formula  symmetry  system  theory  remark  result  measured
Cd2AsBr  P3m1  -  SevenNet-0 (machine-learned potential)  -  G_Hill 4.87 GPa; isotropic Young's modulus in the Voigt–Reuss–Hill (VRH) scheme 13.13 GPa; C11 43.16 GPa; C12 27.68 GPa; C13 4.09 GPa; C33 11.07 GPa  -
Pb2HfZrO6  P4/mmm  -  LDA  doubtful: it includes the strain energy of another functional's geometry  E_f -2.90 eV atom⁻¹  -
B₃AlP₃As  P3m1  -  GFN1-xTB (tight binding)  -  bulk modulus K 121 GPa  -
Sb₄Se₃SI₄  Pm  +1% uniaxial strain along [100]  r2SCAN  -  calculated min. direct gap 1.672 eV  -
beta-silver tetraiodomercurate  -  -  PBE+D3(BJ)  -  calculated band gap 1.24 eV  Ag2HgI4 (I-4): band gap = 2.45 eV (nanostructure, diffuse reflectance)
SnGeSi₂O₈  Pmmm  +1% uniaxial strain along [010]  PBEsol  -  mh* (harmonic average over directions) 1.348 m_e; strain energy 1.130 meV atom⁻¹; uniaxial stress (+ tensile, − compressive) 4.198 GPa  -
Mg4As2O9  P-3c1  -3.6% biaxial strain in the (0001) plane  PET-OMAD-S (machine-learned potential)  -  strain energy 31.31 meV atom⁻¹; mean biaxial stress (tension positive) -14.58 GPa  -
WTaC  P3m1  on the lattice of TaNbC  PBEsol  -  D(E) averaged from about 0.2 eV below to about 0.2 eV above EF 0.356 states/eV per atom; mean magnitude of the group velocity on the Fermi surface 6.508 10⁵ m/s; free-carrier plasma energy averaged over all directions 5.604 eV; unscreened plasma energy in the basal plane 5.426 eV; bulk resistivity × MFP, directional mean 11.10 10⁻¹⁶ Ω m²; in-plane ρλ product 11.63 10⁻¹⁶ Ω m²  -
HFeSe₂  Cmcm  -  PBEsol  -  spin polarization near the Fermi level -20.31 %; maximum spin magnetic moment on a single atom 0.544 μ_B  -
ZrAl₂BaO₆  I4̄2m  -  rSCAN  -  mh* (harmonic average over directions) 1.027 m_e  -
In₂SeS  P6̄m2  -  revPBE+D3(BJ)  -  effective mass of electrons 0.10 m_e  -
Cr3Ge  Pm-3n  -2% biaxial strain in the (001) plane  r2SCAN  -  D(E) averaged from about 0.2 eV below to about 0.2 eV above EF 0.716 states/eV per atom  -
HfMoSe3Te  P3m1  +2% biaxial strain in the (0001) plane  LDA  -  D(E) averaged from about 0.2 eV below to about 0.2 eV above EF 0.345 states/eV per atom  -
Sn₂Ge₃Si₃  Pm  -  SevenNet-0 (machine-learned potential)  -  lowest optical phonon frequency at Γ (imaginary shown as negative) 48.34 1/cm  -
Sn₄Ge₇Si  P3m1  -0.8% biaxial strain in the (0001) plane  GFN1-xTB (tight binding)  -  strain energy 1.162 meV atom⁻¹; mean biaxial stress (tension positive) -0.821 GPa  -
WMo3S6Se2  P3m1  +1% biaxial strain in the (0001) plane  PBE+D3(BJ)  -  εzz (z normal to the (0001) plane) -0.350 %  -
HfSi3O8  C2/m  on the lattice of GeSi3O8  PBE0  -  calculated min. direct gap 6.246 eV  -
B₂NP  R3m  +2.4% uniaxial strain along [0001]  PBE  -  calculated band gap 0.00 eV  -
GaBiSe₂Te  R3m  -  PET-MAD-S 1.6 (machine-learned potential)  doubtful: it includes the strain energy of another functional's geometry  E_f -0.35 eV atom⁻¹  -
rock-salt tin antimonide  -  +3% biaxial strain in the (001) plane, other dimensions held  LDA  -  D(E) averaged from about 0.2 eV below to about 0.2 eV above EF 0.491 states/eV per atom; mean magnitude of the group velocity on the Fermi surface 12.70 10⁵ m/s; strain energy 23.45 meV atom⁻¹; mean biaxial stress (tension positive) 4.089 GPa  -
Al₂GaInP₄  Cm  -  r2SCAN  doubtful: it includes the strain energy of another functional's geometry  E_f -0.58 eV atom⁻¹  -
HgSnPb₂Te₄  P4/mmm  +3% biaxial strain in the (110) plane  PET-MAD-S 1.6 (machine-learned potential)  -  strain energy 15.29 meV atom⁻¹; mean biaxial stress (tension positive) 2.287 GPa  -
HfAl₂BaO₆  P4/mmm  at 5 GPa  revPBE  doubtful  mh* (harmonic average over directions) 1.814 m_e  -
3C-silicon carbide  -  -  HSE06  -  calculated band gap 2.24 eV  band gap = 2.2 eV (3C, bulk)
CdCl2  Pnnm  -  PBEsol  -  mean atomic volume 24.4 Å^3/atom  CdCl2 (R-3m): volume = 24.94 Å³/atom (diffraction)
NbP (niobium phosphide)  I4₁md  +1% biaxial strain in the (001) plane  revPBE  -  lowest optical phonon frequency at Γ (imaginary shown as negative) 175.8 1/cm  -
SrAl2SnO6  P4/mmm  -  MACE-MPA-0 (machine-learned potential)  without LO-TO splitting  highest Γ-point phonon frequency 709 1/cm  -
MoWS₂Se₂  P3̄m1  -1% uniaxial strain along [1-100]  HSE06@PBE  -  calculated band gap 0.88 eV  MoWS2Se2 (alloy, P63/mmc): optical gap = 1.74 eV (nanostructure, UV-Vis absorbance)
BaSrTi₂O₆ (BST50)  P4/mmm  +1.5% biaxial strain in the (100) plane, other dimensions held  PBE  -  calculated band gap 1.70 eV  Ba0.5Sr0.5TiO3 (alloy, Pm-3m): optical gap = 3.2 eV (film, spin-coated at 8000 rpm on Si(100), annealed 850 C, reflectance Tauc plot)
RuCo3Ge2Si2  Cm  -  MACE-MPA-0 (machine-learned potential)  -  mean atomic volume 13.2 Å^3/atom  -
CuIn₂O₄  I4/mmm  -  PET-OMat-S (machine-learned potential)  -  mean atomic volume 11.9 Å^3/atom  volume = 13.51 Å³/atom (diffraction)
Ti2NbN3  Immm  +1.5% uniaxial strain along [100]  PET-OMat-S (machine-learned potential)  -  strain energy 2.253 meV atom⁻¹; uniaxial stress (+ tensile, − compressive) 4.739 GPa  -